AgCu3O2 [P2] / PBEsol+D3 / calculated bandgap energy 0.26 eV
Ga2AlAsTe3 [Cm] / HSE06 / V/N 28.9 Å^3/atom
chalcopyrite MgSiP2 [I-42d], +1% uniaxial strain along [100] / M06-SX / calculated bandgap energy 1.95 eV; vs lab value: unstrained MgSiP2 (chalcopyrite, I-42d): band gap 2.34 eV (UV-vis-NIR transmittance)
sodium ozonide (NaO3) [P21], -1% strain applied along the [001] axis / PET-OMat-S (machine-learned potential) / V/N 14.1 Å^3/atom; vs lab value: unstrained NaO3 (Imm2): volume 13.33 Å³/atom (diffraction)
ceria (CeO2) / PET-OMat-S+D3(BJ) (machine-learned potential) / V/N 13.4 Å^3/atom; vs lab value: volume 13.18 Å³/atom (298 K, diffraction)
NaInTe2 [P-4m2] / PET-MAD-S 1.6 (machine-learned potential) (remark: without LO-TO splitting) / highest optical phonon frequency at Γ 184 cm-1
FeSi [Pm-3m] / AM05 / DOS within ~0.2 eV of E_F 0.349 states/eV per atom / mean magnitude of the group velocity on the Fermi surface 1.846 10⁵ m/s
BaIrNiAu [R3m] / PBEsol / B_0 76 GPa
MgZn3S2Te2 [R3m] / PET-OMat-S (machine-learned potential) / lowest zone-centre optic mode frequency (negative when imaginary) 29.43 cm-1
HfCu6Ga [P4/mmm] / PBEsol / B_0 146 GPa
titanium orthosilicate (TiSiO4) [F-43m], +3% biaxial strain parallel to (001), zero out-of-plane strain / WC / energy relative to the unstrained structure 25.73 meV per atom / half-trace of the in-plane stress tensor (compression negative) 6.520 GPa
chalcopyrite copper aluminum disulfide [I-42d], +2% strain applied along the [001] axis / PET-MAD-S 1.6 (machine-learned potential) / energy relative to the unstrained structure 1.297 meV per atom / axial stress under uniaxial loading (tensile positive) 1.147 GPa
NaBiSSe [R3m] / SCAN+rVV10 / V/N 24.8 Å^3/atom
Pb4SnS4Se [R-3m] / HSE06 / calculated direct gap E_g,dir 0.580 eV
Ga4N3As [P3m1], +3% uniaxial strain along [1-100] / HSE06 / calculated bandgap energy 0.00 eV
YNi2Zn [R-3m] / HSE06 / elastic-constant Debye temperature T_D 307.1 K